Calculated properties

Ga3AlP4 (Cm), -2% biaxial strain in the (010) plane | DFT (PBEsol) | directionally averaged hole effective mass (harmonic mean) 0.267 mₑ | ΔE vs. the undeformed cell 9.646 meV atom⁻¹ | mean in-plane normal stress in the tension-positive convention -3.776 GPa
PtMnGe (P6₃/mmc) | PET-OMat-S (machine-learned potential) | single-crystal elastic constant C44 23.69 GPa | VRH Poisson's ratio 0.370 | longitudinal wave velocity of the polycrystalline aggregate 3.584 km/s | transverse sound velocity vt of the polycrystalline aggregate 1.626 km/s | Debye temperature from elastic constants 219.4 K
MoSTe (R3m), at 2 GPa | PET-OMAD-S+D3(BJ) (machine-learned potential) | volume 19 Å^3/atom
Pt₆FeMn (P4/mmm) | DFT (PBE) | volume 15 Å^3/atom
WSnO₅ (Pm), under biaxial strain of +1.6% in the (001) plane | DFT (PBEsol) | maximum first-shell O–neighbour separation r_max 2.146 angstrom | lattice strain Δd/d0 of the (001) planes -0.355 %
Li₂NaF₃ (Immm), at a pressure of 1.5 GPa | DFT (PBEsol) | a-axis lattice constant 2.924 angstrom | unit-cell parameter b 4.317 angstrom | unit cell dimension c 8.929 angstrom | ρ 2.766 g cm⁻³ | nearest-neighbor distance averaged over all atoms 2.006 angstrom | shortest Na–X distance (X in the first shell) 2.158 angstrom
HfZr₄O₁₀ (R-3m) | SevenNet-l3i5 (machine-learned potential) | volume 11 Å^3/atom
MnTiSr₂O₆ (P4/mmm) | DFT (PBEsol) (remark: not the ground state) | a-axis lattice constant 3.857 angstrom | unit cell dimension c 7.654 angstrom | ρ 5.454 g cm⁻³ | nearest-neighbor distance averaged over all atoms 2.062 angstrom | shortest O–X distance (X in the first shell) 1.870 angstrom | maximum first-shell O–neighbour separation r_max 1.957 angstrom
LuGdO3 (P3m1) | MACE-MPA-0 (machine-learned potential) | single-crystal elastic constant C44 74.95 GPa | VRH Poisson's ratio 0.388 | longitudinal wave velocity of the polycrystalline aggregate 4.643 km/s | transverse sound velocity vt of the polycrystalline aggregate 1.983 km/s | Debye temperature from elastic constants 280.0 K
Cu3CoNi2P3 (Amm2), -0.5% biaxial strain in the (010) plane | vdW-DF-C09 | density of states at the Fermi energy 0.503 states/eV per atom | ΔE vs. the undeformed cell 0.356 meV atom⁻¹ | mean in-plane normal stress in the tension-positive convention -1.107 GPa
SnHf₂SiO₈ (P-1), under biaxial strain of -0.5% in the (010) plane | HSE06@PBE | computed lowest direct band-gap energy E_dir 4.893 eV
SiGe (C2/m), under biaxial strain of +0.75% in the (100) plane | GFN1-xTB (tight binding) | volume 23 Å^3/atom
B2 AlNi, +2% uniaxial strain parallel to [110] | WC | density of states within about 0.2 eV of the Fermi energy 0.428 states/eV per atom | average vF 6.897 10⁵ m/s
YAlO3 (Imma), -1.5% uniaxial strain along [100] | PET-OMAD-S (machine-learned potential) | volume 10 Å^3/atom; vs observed: unstrained YAlO3 (P63/mmc): volume 12.34 Å³/atom (diffraction)
AgGaSeTe (Cc) | DFT (PBEsol) | heat of formation -0.3 eV/atom
Tl2As2SnS6 (P-3), +2.4% biaxial strain in the (0001) plane, other dimensions held | PET-OMAD-S (machine-learned potential) | ΔE vs. the undeformed cell 9.064 meV atom⁻¹ | mean in-plane normal stress in the tension-positive convention 2.304 GPa
Fe5PtNi4 (P4/mmm) | DFT (PBE) | density of states within about 0.2 eV of the Fermi energy 0.630 states/eV per atom | spin polarization near the Fermi level -49.67 % | largest atomic spin magnetic moment 2.669 μB
Si7C (Amm2), -2.4% biaxial strain in the (001) plane | GFN1-xTB (tight binding) | density of states within about 0.2 eV of the Fermi energy 0.138 states/eV per atom | ΔE vs. the undeformed cell 10.09 meV atom⁻¹ | mean in-plane normal stress in the tension-positive convention -3.614 GPa
GeSi4C5 (P3m1) | DFT (PBE) | volume 11 Å^3/atom
Ga3ScAl2N6 (P31m), -0.5% biaxial strain in the (0001) plane | DFT (PBEsol) | a-axis lattice constant 5.555 angstrom | unit cell dimension c 5.124 angstrom | ρ 4.755 g cm⁻³ | nearest-neighbor distance averaged over all atoms 1.924 angstrom | shortest Al–X distance (X in the first shell) 1.877 angstrom | maximum first-shell Al–neighbour separation r_max 1.902 angstrom
orthorhombic tridymite (SiO₂) (C222₁), -0.8% uniaxial strain parallel to [100] | SevenNet-l3i5+D3(BJ) (machine-learned potential) | volume 15 Å^3/atom; vs observed: unstrained SiO2 (C2221): volume 15.08 Å³/atom (diffraction)
FeNi (Pmm2) | PET-OMat-S (machine-learned potential) | volume 11 Å^3/atom; vs observed: FeNi (P4/mmm): volume 11.49 Å³/atom (diffraction)
GaSc₄YN₆ (Cmmm) | PET-MAD-S 1.6 (machine-learned potential) | bulk modulus B0 185 GPa
In₂KCSb (P4mm), under biaxial strain of +1.5% in the (001) plane | r2SCAN+D3(BJ) (remark: doubtful) | density of states within about 0.2 eV of the Fermi energy 0.295 states/eV per atom